DFT results

[rigid-ion Morse (force field)] Zr4GeO10 (R-3m): lowest optical phonon at the zone centre (negative if imaginary) = -164.6 cm⁻¹
[PET-MAD-S 1.6 (machine-learned potential)] cubic Si3N4: energy of formation = -1.14 eV per atom [expt.: formation enthalpy = -776 kJ/mol (powder, oxide melt drop solution calorimetry)]